Calculated properties

DFT (PBE) run on Sn2Rb2O3 in R-3m finished: volume = 24.6 Å³/atom; vs measured: volume 23.07 Å³/atom (diffraction)
PBE+D3(BJ) run on BiSb3Se3Te3 in Cm finished: volume = 29.5 Å³/atom
PET-MAD-S 1.6 (machine-learned potential) run on Hf3TiMo2N6 in P-62m finished: volume = 10.5 Å³/atom
MACE-MPA-0 (machine-learned potential) run on PbSnMg4P4 in I-42m finished: volume = 21.8 Å³/atom